According to HSEsol, Li2ThTe3 [C2/m, No. 12] has a volume per atom of 28 Å3/atom.
At the r2SCAN meta-GGA level, PdAuSb2 [P-3m1, No. 164] shows a volume per atom of 22 Å3/atom.
At the r2SCAN+U level, Ni37O40 [I4/mmm, No. 139] shows a volume per atom of 9 Å3/atom.
At the r2SCAN meta-GGA level, YGe3 [Cmcm, No. 63] shows a volume per atom of 21 Å3/atom.
At the rev-vdW-DF2 level, 3R-MoSe2 shows a volume per atom of 20 Å3/atom.
According to r2SCAN+rVV10, CsP3O8 [P-1, No. 2] has a volume per atom of 16 Å3/atom.
At the HSEsol level, Ca3MgSe4 [P4/mmm, No. 123] shows a volume per atom of 24 Å3/atom.
At the r2SCAN meta-GGA level, M-type GdTaO4 shows a volume per atom of 13 Å3/atom. In experiments on GdTaO4 (P2/c), the volume is 12.61 Å³/atom (diffraction).
At the r2SCAN+rVV10 level, hexagonal Sb2Te [P-3m1, No. 164] shows a volume per atom of 32 Å3/atom.
According to r2SCAN+rVV10, Li3LaBi2 [P-3m1, No. 164] has a volume per atom of 24 Å3/atom. As measured, Li3LaBi2 (P-3m1) has a volume of 24.06 Å³/atom (200 K, diffraction).
At the r2SCAN meta-GGA level, BaBi2O6 [P-31m, No. 162] shows a volume per atom of 17 Å3/atom.
According to r2SCAN meta-GGA, MgHgSi2P4 [I-4, No. 82] has a volume per atom of 21 Å3/atom.